Formula & Space group & Method & Remark & Result & expt. \\
\hline
L10 CoPt & P4/mmm & GGA-PBEsol & - & maximum magnetic moment on an individual atom 1.87 μ_B; saturation magnetic polarisation J$_s$ 1.00 T; absolute spin polarisation at the Fermi level 61 %; lowest energy among non-FM spin configurations, referenced to FM 29 meV per magnetic atom & ordered moment 1.7 μB (for Co, on a powder), net moment 1.2 μB/atom \\
ordered Cs$_{0.5}$Li$_{0.5}$MnAs & P4mm & r2SCAN+rVV10 & - & maximum magnetic moment on an individual atom 3.87 μ_B; saturation magnetic polarisation J$_s$ 0.00 T; lowest energy among non-FM spin configurations, referenced to FM -442 meV per magnetic atom & - \\
Mn$_2$Be$_2$Al & I4/mmm & r²SCAN & - & maximum magnetic moment on an individual atom 3.35 μ_B; saturation magnetic polarisation J$_s$ 0.00 T; absolute spin polarisation at the Fermi level 0.0 %; lowest energy among non-FM spin configurations, referenced to FM -141 meV per magnetic atom & - \\
Mn$_2$ScNbO$_6$ & R3 & r2SCAN+U & - & maximum magnetic moment on an individual atom 4.19 μ_B; saturation magnetic polarisation J$_s$ 0.00 T; lowest energy among non-FM spin configurations, referenced to FM -26 meV per magnetic atom & - \\
MgMn4Al8 & I4/mmm & r²SCAN & the magnetic order is undecided & maximum magnetic moment on an individual atom 2.63 μ_B; saturation magnetic polarisation J$_s$ 0.00 T; absolute spin polarisation at the Fermi level 0.0 %; lowest energy among non-FM spin configurations, referenced to FM -1.3 meV per magnetic atom & - \\
CoTcO3 & P1 & r²SCAN & - & maximum magnetic moment on an individual atom 2.45 μ_B; saturation magnetic polarisation J$_s$ 0.00 T; lowest energy among non-FM spin configurations, referenced to FM -172 meV per magnetic atom & - \\
CrHF$_2$ & I4$_1$/amd & r2SCAN+U & - & maximum magnetic moment on an individual atom 2.24 μ_B; saturation magnetic polarisation J$_s$ 0.00 T; lowest energy among non-FM spin configurations, referenced to FM -26.2 meV per magnetic atom & - \\
EuPdTe & P6$_3$/mmc & GGA-PBE & - & maximum magnetic moment on an individual atom 6.86 μ_B; saturation magnetic polarisation J$_s$ 1.06 T; absolute spin polarisation at the Fermi level 98 %; lowest energy among non-FM spin configurations, referenced to FM 8 meV per magnetic atom & - \\
VI$_3$ & P6$_3$/mcm & r2SCAN+U+rVV10 & the magnetic order is undecided & maximum magnetic moment on an individual atom 2.01 μ_B; saturation magnetic polarisation J$_s$ 0.00 T; lowest energy among non-FM spin configurations, referenced to FM -0.8 meV per magnetic atom & VI3 (R-3): saturation moment per atom 0.3 μB (magnetization) \\
ordered Rb$_{0.5}$Na$_{0.5}$MnP & P4mm & r²SCAN & - & maximum magnetic moment on an individual atom 3.80 μ_B; saturation magnetic polarisation J$_s$ 0.00 T; lowest energy among non-FM spin configurations, referenced to FM -497 meV per magnetic atom & - \\
Lu$_3$FeO$_6$ & Amm2 & r²SCAN & - & maximum magnetic moment on an individual atom 3.62 μ_B; saturation magnetic polarisation J$_s$ 0.00 T; lowest energy among non-FM spin configurations, referenced to FM -117 meV per magnetic atom & - \\
Be$_2$VF$_7$ & Imma & r2SCAN+U & the magnetic order is undecided & maximum magnetic moment on an individual atom 1.55 μ_B; saturation magnetic polarisation J$_s$ 0.10 T; lowest energy among non-FM spin configurations, referenced to FM 0.0 meV per magnetic atom & - \\
LiFe2O3 & Cc & r2SCAN+U & - & maximum magnetic moment on an individual atom 3.79 μ_B; saturation magnetic polarisation J$_s$ 0.00 T; lowest energy among non-FM spin configurations, referenced to FM -99 meV per magnetic atom & - \\
Rb$_7$Fe$_2$F$_{11}$ & C2/c & r2SCAN+U & - & maximum magnetic moment on an individual atom 3.45 μ_B; saturation magnetic polarisation J$_s$ 0.00 T; lowest energy among non-FM spin configurations, referenced to FM -29 meV per magnetic atom & - \\
ZnNiMnO4 & Imma & r2SCAN+U & - & maximum magnetic moment on an individual atom 2.64 μ_B; saturation magnetic polarisation J$_s$ 0.16 T; lowest energy among non-FM spin configurations, referenced to FM -34 meV per magnetic atom & ZnNiMnO4 (spinel, Fd-3m): saturation moment per atom 0.124 μB \\
CuMnS$_2$ & I-42d & r²SCAN & - & maximum magnetic moment on an individual atom 3.89 μ_B; saturation magnetic polarisation J$_s$ 0.62 T; absolute spin polarisation at the Fermi level 100 %; lowest energy among non-FM spin configurations, referenced to FM 74 meV per magnetic atom & - \\
Sr$_5$Fe$_6$O$_{18}$ & R3m & r²SCAN & - & maximum magnetic moment on an individual atom 3.51 μ_B; saturation magnetic polarisation J$_s$ 0.33 T; lowest energy among non-FM spin configurations, referenced to FM -39.4 meV per magnetic atom & - \\
FeCrF$_6$ & Imma & r2SCAN+U & - & maximum magnetic moment on an individual atom 4.09 μ_B; saturation magnetic polarisation J$_s$ 0.00 T; lowest energy among non-FM spin configurations, referenced to FM -31.5 meV per magnetic atom & - \\
Ba2Ru3In & R-3m & r²SCAN & the magnetic order is undecided & maximum magnetic moment on an individual atom 1.09 μ_B; saturation magnetic polarisation J$_s$ 0.26 T; absolute spin polarisation at the Fermi level 37 %; lowest energy among non-FM spin configurations, referenced to FM 2.1 meV per magnetic atom & - \\
CePtSi$_2$ & P4/nmm & r²SCAN & - & maximum magnetic moment on an individual atom 0.79 μ_B; saturation magnetic polarisation J$_s$ 0.00 T; absolute spin polarisation at the Fermi level 0.0 %; lowest energy among non-FM spin configurations, referenced to FM -30 meV per magnetic atom & CePtSi2 (CeNiGe2-type orthorhombic, Cmcm): ordered moment 0.45 μB (powder, for Ce, 0.3 K, neutron diffraction) \\
CrCoB$_8$ & P2$_1$2$_1$2 & r²SCAN & - & maximum magnetic moment on an individual atom 0.93 μ_B; saturation magnetic polarisation J$_s$ 0.00 T; absolute spin polarisation at the Fermi level 0.0 %; lowest energy among non-FM spin configurations, referenced to FM -11 meV per magnetic atom & - \\
tavorite-type V(PO$_4$)F & - & r2SCAN+U & the magnetic order is undecided & maximum magnetic moment on an individual atom 0.82 μ_B; saturation magnetic polarisation J$_s$ 0.14 T; lowest energy among non-FM spin configurations, referenced to FM 0.0 meV per magnetic atom & - \\
KFeF4 & P21/c & r2SCAN+rVV10 & - & maximum magnetic moment on an individual atom 3.94 μ_B; saturation magnetic polarisation J$_s$ 0.00 T; lowest energy among non-FM spin configurations, referenced to FM -97 meV per magnetic atom & - \\
FeP & P4$_2$/mmc & GGA-PBE & - & maximum magnetic moment on an individual atom 0.86 μ_B; saturation magnetic polarisation J$_s$ 0.00 T; absolute spin polarisation at the Fermi level 0.0 %; lowest energy among non-FM spin configurations, referenced to FM -16 meV per magnetic atom & FeP (MnP type, Pnma): ordered moment 0.41 μB (for Fe, double helix) \\